| crystal | space group | system | measured | functional | remark | result |
|---|---|---|---|---|---|---|
| Ni6Co2FeMn3 | Pmm2 | - | - | MACE-MPA-0 (machine-learned potential) | - | atomic volume 11.5 Å³/atom |
| ZnMnZr2 | P4/mmm | under an applied pressure of 7.5 GPa | - | r²SCAN+rVV10 | - | atomic volume 16.2 Å³/atom |
| CrNb3C2N2 | P3m1 | magnetic ordering: ferromagnetic | - | v2-sregTM | - | net magnetic moment μ 0.22 μ_B/atom |
| InAlNi2Ca | I-4m2 | - | - | MACE-MPA-0 (machine-learned potential) | - | atomic volume 18.7 Å³/atom |
| AlMn5Ti6 | Immm | - | - | DFT (r2SCAN) | - | average DOS within approximately ±0.4 eV of the Fermi level 0.979 states/eV per atom |
| Ga4GeO4 | Cmc2_1 | - | - | SevenNet-l3i5 (machine-learned potential) | - | lowest zone-centre optic mode frequency (negative when imaginary) 52.67 cm^-1 |
| MnCdSe2 | Cm | - | - | MACE-MPA-0+D3(BJ) (machine-learned potential) | - | Hill shear modulus 10.58 GPa; VRH Young's modulus 29.39 GPa; ω_max(Γ) of the simulation cell 203.0 cm^-1; ν_VRH 0.389; longitudinal wave speed c_L in a polycrystal 3.407 km/s; isotropic aggregate V_S 1.453 km/s |
| Gd3Al5O12 | Ia-3d | on the lattice of Gd3Ga5O12 | unstrained Gd3Al5O12 (garnet, Ia-3d): optical gap = 5.87 eV (UV/vis absorption) | hybrid DFT (HSE06) | - | calculated energy gap 5.75 eV |
| In4Pb3O9 | R32 | lattice fixed to that of Ba3In4O9 | - | DFT (r2SCAN) | - | CBM effective mass 0.68 m0 |
| CrCu2SiSe4 | Pmn2_1 | +1.2% (100) biaxial strain | - | DFT (r2SCAN) | - | atomic volume 21.8 Å³/atom |
| Ga2Al2In2Te5Se | Cm | uniaxially strained by +4.5% along [010] | - | r²SCAN+D3(BJ) | - | strain energy per atom 11.00 meV/atom; σ_uniaxial (tensile > 0) 2.400 GPa |
| FeNi3Pt4 | I4/mmm | - | - | DFT (r2SCAN) | - | average DOS within approximately ±0.2 eV of the Fermi level 0.772 states/eV per atom; spin polarisation near the Fermi level -58.32 %; maximum local spin moment 3.371 μB |
| Sc6ZrNb | Pmm2 | - | - | hybrid DFT (HSE06) | doubtful: it includes the strain energy of another functional's geometry | heat of formation 0.03 eV/atom |
| In6N2P3As | P3m1 | - | - | DFT (r2SCAN) | - | heat of formation -0.11 eV/atom |
| Mn2Ga3 | P-3m1 | - | - | PBEsol+SOC | - | average DOS within approximately ±0.2 eV of the Fermi level 0.672 states/eV per atom; maximum local spin moment 1.692 μB; magnitude of the largest atomic orbital magnetic moment 0.020 μB |
| SnCuFe | Cmcm | - | - | hybrid DFT (HSE06) | - | net magnetic moment μ 0.00 μ_B/atom |
| AlNbF3 | Pm-3m | - | - | PET-MAD-S 1.6 (machine-learned potential) | - | atomic volume 15.5 Å³/atom |
| Al2Ni3PdTi2 | P3m1 | uniaxially strained by +1% along [1-100] | - | PBEsol+DMFT | - | highest long-lived on-site d-electron moment in the paramagnetic (PM) phase 0.140 μB; max. d-shell μ_inst 1.622 μB; QP mass enhancement 1.189 |
| ScBi2TiO6 | R3 | - | - | MACE-MPA-0 (machine-learned potential) | doubtful: it relaxed to a cell whose proportions differ from the given one's by over 8% | Hill shear modulus 36.84 GPa; VRH Young's modulus 96.33 GPa; c11 179.7 GPa; c12 90.18 GPa; c13 37.58 GPa; c33 107.0 GPa |
| Bi2YLi3 | P-3m1 | - | - | SevenNet-0 (machine-learned potential) | - | atomic volume 23.0 Å³/atom |
| BiHgLi | Cmcm | - | - | hybrid DFT (HSE06) | - | calculated energy gap 0.00 eV |
| CdO | Fm-3m | uniaxially strained by +1.5% along [001] | - | PET-OMAD-S (machine-learned potential) | - | lowest zone-centre optic mode frequency (negative when imaginary) 222.4 cm^-1 |
| MgZrF6 | P4/mmm | +2.4% biaxial strain in the (001) plane, other dimensions held | - | SevenNet-0 (machine-learned potential) | - | strain energy per atom 13.51 meV/atom; mean in-plane stress (negative in compression) 5.005 GPa |
| Al4Au3La2Ge | P-4m2 | uniaxially strained by -1% along [100] | - | DFT (PBEsol) | - | atomic volume 20.2 Å³/atom |
| ordered Hg0.4Zn0.6S0.2Te0.8 | R3m | - | - | PET-MAD-S 1.6 (machine-learned potential) | - | lowest zone-centre optic mode frequency (negative when imaginary) 18.85 cm^-1 |
| Sn2Te2Se | Cmc2_1 | uniaxially strained by -1.5% along [100] | - | PET-MAD-S 1.6 (machine-learned potential) | - | strain energy per atom 0.860 meV/atom; σ_uniaxial (tensile > 0) -0.584 GPa |
| Cu2Ag2Co | I4/mmm | - | - | DFT (r2SCAN) | - | average DOS within approximately ±0.2 eV of the Fermi level 0.393 states/eV per atom; spin polarisation near the Fermi level -27.79 %; Hill shear modulus 40.63 GPa; VRH Young's modulus 110.4 GPa; c11 188.6 GPa; c12 85.30 GPa |
| Hf2PtNiSi4 | Pm | +1.5% biaxial strain in the (001) plane, other dimensions held | - | DFT (r2SCAN) | - | average distance from each atom to its closest neighbor 2.522 Å; distance from hafnium to the closest atom in its first coordination shell 2.705 Å; maximum first-shell bond length around hafnium 3.572 Å |
| CuV3O8 | C2/m | -1% biaxial strain in the (010) plane | - | hybrid DFT (HSE06) | doubtful | calculated min. direct gap 2.653 eV; maximum local spin moment 0.968 μB |
| Ba4BiTe2Br | I4/mmm | - | - | PBEsol0 | - | calculated energy gap 1.69 eV |
| C3H5N3O8 | Cmc2_1 | under an applied pressure of 4 GPa | C3H5N3O8 (Cmc21): a = 14.046, b = 9.607, c = 5.903 Å (293 K, diffraction, on the paper's own axes) | r²SCAN+D3(BJ) | - | a-axis length 13.56 Å; lattice parameter b 8.911 Å; lattice constant c 5.389 Å; density 2.152 g/cm³; average distance from each atom to its closest neighbor 1.174 Å; distance from carbon to the closest atom in its first coordination shell 1.082 Å |
| Bi5InSr2 | I4/mmm | - | - | DFT (PBEsol) | - | density 9.071 g/cm³; average distance from each atom to its closest neighbor 3.506 Å; a-axis length 7.028 Å; lattice constant c 9.896 Å; ⟨d_NN⟩ (Sr site, 12-fold coordination) 3.509 Å |